DFT results

## strontium molybdate(IV) in Imma, no. 74, -0.75% uniaxial strain along [001]
HSE results
calculated energy band gap: 0.00 eV

## C9H5N in P-1, no. 2, at 1.5 GPa
r2SCAN+rVV10 results
calculated energy band gap: 2.98 eV

## PbSSeZn in R3m, no. 160, at 1 GPa
HSE results
calculated energy band gap: 0.92 eV

## AlCa5Pb4 in P4/mmm, no. 123
WC results
calculated energy band gap: 0.00 eV

## H4SrTi in R-3m, no. 166, at 2 GPa
HSE results
calculated energy band gap: 0.00 eV

## V4W in R-3m, at 1.5 GPa
r²SCAN results
calculated energy band gap: 0.00 eV

## Ge2SiN4 in Fd-3m, -0.75% biaxial strain in the (001) plane
SCAN results
calculated energy band gap: 2.13 eV

## As2K2Si in Ibam, no. 72
DD-r2SCANH results
calculated energy band gap: 2.10 eV

## GeSi in P-4m2, no. 115
GGA-PBEsol results
calculated energy band gap: 0.29 eV
observed: Si0.5Ge0.5 (alloy, amorphous): optical gap = 1.45 eV (film, hydrogenated a-Si,Ge:H, about 50 at.% Ge, glow discharge, Tauc plot)

## perovskite rubidium calcium hydride, +1.6% biaxial strain in the (001) plane
GW (G0W0 from PBE) results
calculated energy band gap: 5.80 eV

## B3Cr5 in I4/mcm, no. 140, -1.5% biaxial strain in the (001) plane
HISS results
calculated energy band gap: 0.00 eV
observed: unstrained B3Cr5 (I4/mcm): band gap = 0 eV (metallic, no gap)

## LaNi4Ag in F-43m
HSE results
calculated energy band gap: 0.00 eV

## rock-salt rubidium fluoride in Fm-3m, no. 225, +2% uniaxial strain along [001], other dimensions held
GW (G0W0 from PBE) results
calculated energy band gap: 8.99 eV
observed: unstrained RbF (Fm-3m): band gap = 10.3 eV

## ClCr2ISe2 in Pmm2, no. 25, +3% biaxial strain in the (001) plane
HSE12s results
calculated energy band gap: 1.09 eV

## K2LaNb5O15 in P4/mbm
DD-PBE0 results
calculated energy band gap: 3.54 eV

## CdS2Te2Zn3 in R3m, no. 160
B3LYP results
calculated energy band gap: 1.01 eV

## Sc4InAl2N7 in R-3m, at 3 GPa
r²SCAN results
calculated energy band gap: 1.10 eV

## AlMo4 in I4/m, no. 87
HSE results
calculated energy band gap: 0.00 eV

## Ba7Li2O40P12Pb2 in P-1, no. 2
r²SCAN results
calculated energy band gap: 5.26 eV

## Ag5Pd5Sn2 in Pmmm, no. 47, Pmmm order with 67% unlike pairs
vdW-DF3-opt2 results
calculated energy band gap: 0.00 eV

## Cd2SiTe4 in I-42m, no. 121
GGA-PBEsol results
calculated energy band gap: 1.48 eV

## beta-indium monoselenide, +3.6% shear strain between [1-100] and [11-20]
HSE06+D3 results
calculated energy band gap: 1.26 eV
observed: unstrained InSe (P63/mmc): band gap = 1.28 eV

## Cl8F3HLa4 in Imm2, no. 44, at 1.5 GPa
HSE12 results
calculated energy band gap: 5.86 eV

## niobium nitride in I41md, no. 109
r2SCAN+rVV10 results
calculated energy band gap: 0.50 eV
observed: NbN (phase not stated): band gap = 0 eV (a metal, no gap)